Calculated properties

Q: What does DFT-LDA give for CaYAgS3 (P21/m, monoclinic) (remark: doubtful: it includes the strain energy of another functional's geometry)?
A: The formation energy from the elements is -1.7 eV/atom.

Task: estimate the AM05 result for Ba3SiGe2O9 (R-3m, rhombohedral) (remark: doubtful: it includes the strain energy of another functional's geometry).
Answer: formation energy from the elements -2.4 eV/atom

Task: estimate the PET-OMat-S (machine-learned potential) result for HfZr2Ti5N8 (R3m, rhombohedral).
Answer: formation energy from the elements -1.8 eV/atom

Task: estimate the vdW-DF-C09 result for Tl2HfCl4I2 (C2/m, monoclinic).
Answer: formation energy from the elements -1.7 eV/atom

Task: estimate the optPBE-vdW result for Pd5Ag7 (C2/m, monoclinic) (remark: doubtful: it includes the strain energy of another functional's geometry).
Answer: formation energy from the elements 0.0 eV/atom

Task: estimate the DFT-LDA result for Pd3Ni7 (P-6m2, hexagonal) (remark: doubtful: it includes the strain energy of another functional's geometry).
Answer: formation energy from the elements 0.1 eV/atom

Q: What does PET-OMat-S (machine-learned potential) give for Cu2TeSe3 (Cc)?
A: The formation energy from the elements is -0.1 eV/atom.

Task: estimate the mBEEF result for La2AlGaO6 (P21/c, monoclinic) (remark: doubtful: it includes the strain energy of another functional's geometry).
Answer: formation energy from the elements -3.3 eV/atom

Q: What does r²SCAN+rVV10 give for YO (R-3m) (remark: doubtful: it includes the strain energy of another functional's geometry)?
A: The formation energy from the elements is -3.2 eV/atom.

Q: What does HSE give for MgZnGa (P-6m2) (remark: doubtful: it includes the strain energy of another functional's geometry)?
A: The formation energy from the elements is -0.1 eV/atom.

Q: What does GGA-PBEsol give for NbNiSn (F-43m, cubic)?
A: The formation energy from the elements is -0.2 eV/atom.

Q: What does PET-OMat-S (machine-learned potential) give for NiAuIn4 (P4/mmm)?
A: The formation energy from the elements is -0.2 eV/atom.

Task: estimate the GAM result for LaY2RhPd2Sn3 (Amm2, orthorhombic) (remark: doubtful: it includes the strain energy of another functional's geometry).
Answer: formation energy from the elements -0.7 eV/atom

Q: What does PET-OMAD-S (machine-learned potential) give for CuAl4 (R-3m)?
A: The formation energy from the elements is 0.0 eV/atom.

Q: What does GGA-PBEsol give for Zr6Bi2SbO6 (Fmmm, orthorhombic) (remark: doubtful: it relaxed to a cell whose proportions differ from the given one's by over 8%)?
A: The formation energy from the elements is -2.3 eV/atom.

Task: estimate the DFT-LDA result for IrSiTe (P21/c, monoclinic) (remark: doubtful: it includes the strain energy of another functional's geometry).
Answer: formation energy from the elements -0.5 eV/atom

Task: estimate the SevenNet-0+D3(BJ) (machine-learned potential) result for Ga3Al5P5As3 (Cm, monoclinic).
Answer: formation energy from the elements -0.5 eV/atom

Q: What does HSE give for Ir4Ni5 (I4/mmm, tetragonal)?
A: The formation energy from the elements is 0.1 eV/atom.

Task: estimate the r²SCAN result for Pb5SSe2Te2 (Immm, orthorhombic).
Answer: formation energy from the elements -0.6 eV/atom

Q: What does r²SCAN give for Pd2In (Pnma)?
A: The formation energy from the elements is -0.6 eV/atom.
In experiments on it, the formation enthalpy is -181.2 kJ/mol (powder, 320 K, liquid-tin solution calorimetry).

Task: estimate the r²SCAN+rVV10 result for Pt2Se3S (P-3m1, trigonal) (remark: doubtful: it includes the strain energy of another functional's geometry).
Answer: formation energy from the elements -0.5 eV/atom

Task: estimate the r²SCAN result for Si3C2Ge (Pmn21, orthorhombic).
Answer: formation energy from the elements 0.0 eV/atom

Q: What does r²SCAN give for scheelite-type CaMoO4?
A: The formation energy from the elements is -2.8 eV/atom.
When it is measured, the formation enthalpy is -1541.4 kJ/mol (single crystal, 298 K).

Task: estimate the GGA-PBEsol result for Na2ThF6 (P-31m, trigonal).
Answer: formation energy from the elements -3.5 eV/atom